strontium indium phosphide (SrInP) (Pnma) | GGA-PBEsol | density of states within about 0.4 eV of the Fermi level: 0.220 states/eV per atom
Pt-Ag compound Pt<sub>3</sub>Ag<sub>5</sub> (P4/mmm), Cd replacing Ag (CdAg) (site 2 of 3), 1 of 20 replaced | GGA-PBEsol | substitution energy: -0.57 eV
Ba-Au-Zn compound Ba<sub>4</sub>Au<sub>3</sub>Zn (Pmm2), In replacing Zn (InZn), 1 of 4 replaced | r2SCAN+SOC | density of states within about 0.4 eV of the Fermi level: 0.722 states/eV per atom
francium gallium sulfide (FrGaS<sub>2</sub>) (C2/c), (001)-oriented surface, film thickness 8.2 Å | TASK | ionization energy: 5.41 eV
Mo5Cr3N8 (Pmm2), neutral Mo vacancy (site 3 of 4), 32-atom cell, from the pure elements | PET-OMat-S (machine-learned potential) | formation energy: 0.90 eV
Rh-In-Al compound Rh<sub>5</sub>InAl<sub>4</sub> (P4/mmm) | r2SCAN+D3(BJ)-ATM | formation energy: -1.05 eV/atom
Au-Sn-Bi compound AuSnBi (P3m1), (11-20)-oriented surface, film thickness 8.4 Å | PET-OMat-S (machine-learned potential) | surface energy: 0.48 J/m2
titanium manganese oxide (TiMnO<sub>4</sub>) (I-4m2), Fe replacing Mn (FeMn), 1 of 5 replaced | mBEEF (remark: doubtful: it includes the strain energy of another functional's geometry) | substitution energy: 2.33 eV
Eu-Hg-Pb compound EuHgPb (P6<sub>3</sub>mc), (10-10)-oriented surface, film thickness 17.2 Å | HSE06 | net magnetic moment: 2.39 μB/atom
LaHI<sub>2</sub> (Cmcm) | rVV10 | mean electron effective mass: 1.45 m_e
Pd-Sn compound Pd<sub>5</sub>Sn (R32) | HISS+SOC | density of states within about 0.4 eV of the Fermi level: 0.386 states/eV per atom
magnesium zinc oxide (MgZn<sub>3</sub>O<sub>4</sub>) (P2<sub>1</sub>/m) | HSE06 | theoretical band gap: 3.37 eV; vs experiment: MgZn3O4 (alloy, P63mc): band gap 3.83 eV (film, optical absorption)